DFT results

Within r2SCAN, Ga (Cmce) ([100] axis strained uniaxially by -0.5%) is found to have a DOS within ~0.2 eV of EF of 0.146 states/eV per atom, a direction-averaged ωp of 5.394 eV, a directionally averaged resistivity–mean free path product of 21.07 10⁻¹⁶ Ω m², an E(ε) − E(0) of 0.052 meV atom⁻¹ and a tension-positive uniaxial stress of -0.430 GPa. Within PBEsol, TaHfC₂ (P3̄m1) is found to have a DOS within ~0.2 eV of EF of 0.288 states/eV per atom, a mean Fermi speed of 6.095 10⁵ m/s, an arithmetic mean of the Voigt and Reuss shear moduli of 167.7 GPa, a Young's modulus E in the Hill approximation of 416.5 GPa, a C11 of 502.3 GPa and a C12 of 132.2 GPa. In experiments on TaHfC2 (alloy, Fm-3m), the Young's modulus is 549 GPa (95.7% dense). Within WC, Hf₂Ni (I4/mcm) is found to have a DOS within ~0.2 eV of EF of 0.976 states/eV per atom. MoZrN₂ (P4/nmm) was studied in PBE, where its DOS within ~0.2 eV of EF equals 0.670 states/eV per atom. Within PBEsol, B2 ZrRu (at 8 GPa) is found to have a DOS within ~0.2 eV of EF of 0.301 states/eV per atom, a mean Fermi speed of 7.355 10⁵ m/s, a direction-averaged ωp of 5.269 eV and a directionally averaged resistivity–mean free path product of 14.36 10⁻¹⁶ Ω m². fluorite-type NiSi₂ (at 8 GPa) was studied in LDA, where its DOS within ~0.2 eV of EF equals 0.285 states/eV per atom and its mean Fermi speed equals 6.419 10⁵ m/s. Within revPBE, Al (Fm-3m) (-0.5% uniaxial strain along [110]) is found to have a DOS within ~0.2 eV of EF of 0.382 states/eV per atom, a mean Fermi speed of 14.93 10⁵ m/s, a direction-averaged ωp of 12.42 eV, a directionally averaged resistivity–mean free path product of 5.051 10⁻¹⁶ Ω m², an E(ε) − E(0) of 0.251 meV atom⁻¹ and a tension-positive uniaxial stress of -0.773 GPa. Experiment gives unstrained Al (Fm-3m) a plasma energy of 15.2 eV (from fit of measured dielectric function to free-electron model, optical) and a product of resistivity and mean free path of 7.6 10⁻¹⁶ Ω m² (single crystal, by Fuchs' model, residual resistivity against thickness). Within PBEsol, WC-type MoP ([112̄0] axis strained uniaxially by -1.5%) is found to have a DOS within ~0.2 eV of EF of 0.373 states/eV per atom, a mean Fermi speed of 6.444 10⁵ m/s, a direction-averaged ωp of 5.617 eV, a directionally averaged resistivity–mean free path product of 10.99 10⁻¹⁶ Ω m², an E(ε) − E(0) of 2.900 meV atom⁻¹ and a tension-positive uniaxial stress of -4.536 GPa. GaCu₂ (I4/mmm) (lattice parameters set to ScCu₂ values) was studied in r2SCAN, where its DOS within ~0.2 eV of EF equals 0.301 states/eV per atom and its mean Fermi speed equals 10.57 10⁵ m/s. Heusler MgNi2In (Fm-3m) was studied in PBEsol, where its DOS within ~0.2 eV of EF equals 0.592 states/eV per atom, its mean Fermi speed equals 5.751 10⁵ m/s, its arithmetic mean of the Voigt and Reuss shear moduli equals 43.41 GPa, its Young's modulus E in the Hill approximation equals 116.4 GPa, its C11 equals 140.7 GPa and its C12 equals 112.6 GPa. Within PBE, CaNi₂Si₂ (I4/mmm) (lattice parameters set to LaNi₂Si₂ values) is found to have a DOS within ~0.2 eV of EF of 0.614 states/eV per atom. Within PBEsol, VNbC₂ (P6̄m2) is found to have a DOS within ~0.2 eV of EF of 0.579 states/eV per atom, a mean Fermi speed of 4.463 10⁵ m/s, a direction-averaged ωp of 5.412 eV, a ħω_p,ab of 4.680 eV, a c-axis unscreened plasma energy of 6.636 eV and a directionally averaged resistivity–mean free path product of 8.225 10⁻¹⁶ Ω m². TiNbWAl5 (P4/mmm) was studied in PBE, where its DOS within ~0.2 eV of EF equals 0.512 states/eV per atom. NaFeAs (P4/nmm) was studied in rSCAN, where its DOS within ~0.2 eV of EF equals 0.501 states/eV per atom. Within r2SCAN+D4, 9R Li (R3̄m) (+1.12% shear deformation between [112̄0] and [0001]) is found to have a DOS within ~0.2 eV of EF of 0.457 states/eV per atom, a mean Fermi speed of 8.522 10⁵ m/s, an E(ε) − E(0) of 0.056 meV atom⁻¹ and a shearing stress of 0.066 GPa. Sc3YN (Pm-3m) was studied in revPBE, where its DOS within ~0.2 eV of EF equals 1.622 states/eV per atom. ordered Hf₀.₅Zr₀.₅C (P4/mmm) (lattice parameters set to HfTaC₂ values) was studied in revPBE, where its DOS within ~0.2 eV of EF equals 0.134 states/eV per atom. Within AM05, Li2PdH2 (I4/mmm) is found to have a DOS within ~0.2 eV of EF of 0.093 states/eV per atom. B2 CoAl (Pm3̄m) ((001)-plane biaxial strain: -1.5%, cell clamped out of plane) was studied in PBEsol, where its DOS within ~0.2 eV of EF equals 0.382 states/eV per atom, its mean Fermi speed equals 3.037 10⁵ m/s, its direction-averaged ωp equals 4.138 eV, its ħω_p,ab equals 4.076 eV, its c-axis unscreened plasma energy equals 4.260 eV and its directionally averaged resistivity–mean free path product equals 16.54 10⁻¹⁶ Ω m². V₃S₂ (R32) (lattice parameters set to Ni₃S₂ values) was studied in PBE, where its DOS within ~0.2 eV of EF equals 1.033 states/eV per atom. Within r2SCAN+D3(BJ), α-Mg is found to have a DOS within ~0.2 eV of EF of 0.380 states/eV per atom. Within PBEsol, L12 ScAl₃ (lattice parameters set to ScGa₃ values) is found to have a DOS within ~0.2 eV of EF of 0.308 states/eV per atom, a direction-averaged ωp of 5.796 eV and a directionally averaged resistivity–mean free path product of 13.01 10⁻¹⁶ Ω m². Within PBEsol, AgCd (Pm3̄m) (at 6 GPa) is found to have a DOS within ~0.2 eV of EF of 0.240 states/eV per atom, a mean Fermi speed of 14.81 10⁵ m/s, a direction-averaged ωp of 9.437 eV and a directionally averaged resistivity–mean free path product of 8.623 10⁻¹⁶ Ω m². Within PBEsol, fcc Ag (at 5 GPa) is found to have a DOS within ~0.2 eV of EF of 0.256 states/eV per atom, a mean Fermi speed of 14.37 10⁵ m/s, a direction-averaged ωp of 9.353 eV and a directionally averaged resistivity–mean free path product of 8.163 10⁻¹⁶ Ω m². In experiments on Ag (Fm-3m) at ambient pressure, the plasma energy is 9.2 eV (optical constants). Within WC, KTaS3 (Pm-3m) is found to have a DOS within ~0.2 eV of EF of 0.355 states/eV per atom. Within PBEsol, HfZrTi₂N₄ (Cmmm) is found to have a DOS within ~0.2 eV of EF of 0.402 states/eV per atom. Within LDA, NbWMo₂ (Fm3̄m) is found to have a DOS within ~0.2 eV of EF of 0.495 states/eV per atom and a mean Fermi speed of 6.933 10⁵ m/s. cubic ReO₃ was studied in r2SCAN, where its DOS within ~0.2 eV of EF equals 0.213 states/eV per atom and its mean Fermi speed equals 8.926 10⁵ m/s. Within LDA, MoVC₂ (P3̄m1) is found to have a DOS within ~0.2 eV of EF of 0.712 states/eV per atom and a mean Fermi speed of 3.182 10⁵ m/s. RuCoSi₂ (P4/mmm) was studied in PBE, where its DOS within ~0.2 eV of EF equals 0.490 states/eV per atom, its mean Fermi speed equals 3.757 10⁵ m/s, its arithmetic mean of the Voigt and Reuss shear moduli equals 77.08 GPa, its Young's modulus E in the Hill approximation equals 208.2 GPa, its C11 equals 351.6 GPa and its C12 equals 188.1 GPa. Within AM05, AlB2-type HfB₂ (P6/mmm) (at 5 GPa) is found to have a DOS within ~0.2 eV of EF of 0.099 states/eV per atom. B2 AuZn (Pm3̄m) was studied in r2SCAN, where its DOS within ~0.2 eV of EF equals 0.222 states/eV per atom, its mean Fermi speed equals 15.91 10⁵ m/s, its direction-averaged ωp equals 9.729 eV and its directionally averaged resistivity–mean free path product equals 8.199 10⁻¹⁶ Ω m².